Simulation summary

* rutile molybdenum(IV) oxide [P4<sub>2</sub>/mnm], at 5 GPa, started as P-421m: DFT-LDA net magnetic moment μ 0.41 μB/atom
* Fe<sub>2</sub>Ni [Fd-3m]: PW91 net magnetic moment μ 1.72 μB/atom
* Na<sub>2</sub>ZnMnO<sub>4</sub> [P-6m2]: PW91 net magnetic moment μ 0.37 μB/atom
* Li2VO2 [C2/m]: rSCAN net magnetic moment μ 0.00 μB/atom
* Zr<sub>2</sub>VN<sub>3</sub> [Immm]: GGA-PBE net magnetic moment μ 0.24 μB/atom
* inverse Heusler Ti<sub>2</sub>CoSi, +2% biaxial strain in the (001) plane: GGA-PBE net magnetic moment μ 0.75 μB/atom
* L12-ordered Fe<sub>3</sub>Pt, +2.4% biaxial strain in the (001) plane, other dimensions held: GGA-PBE net magnetic moment μ 2.14 μB/atom; vs experimental value: unstrained Fe0.75Pt0.25 (Pm-3m): saturation moment per atom 2.15 μB
* CeB3C3 [R3m]: GGA-PBEsol net magnetic moment μ 0.02 μB/atom
* Hf<sub>2</sub>TiMoSi<sub>2</sub> [P2<sub>1</sub>/m], +2.4% biaxial strain in the (010) plane: DFT-LDA net magnetic moment μ 0.00 μB/atom
* Cu2ZnSnO4 [P-3m1]: DFT-LDA net magnetic moment μ 0.00 μB/atom
* CrCl3, sheet, on the lattice of CrBr3: DFT-LDA net magnetic moment μ 0.75 μB/atom
* MgMnSSe [R3m]: HSE (remark: not the ground state) net magnetic moment μ 1.25 μB/atom
* LaFe<sub>3</sub>Sn<sub>2</sub> [P6/mmm]: WC net magnetic moment μ 1.04 μB/atom
* Mn6OsPtN2 [P4/mmm]: GGA-PBE (remark: doubtful) net magnetic moment μ 1.17 μB/atom
* Cu<sub>2</sub>MnSnTe<sub>4</sub> [I-42m], at 4 GPa: GGA-PBEsol net magnetic moment μ 0.54 μB/atom
* WCo2Al [Fm-3m], spins alternating (110) planes: DFT-LDA net magnetic moment μ 0.00 μB/atom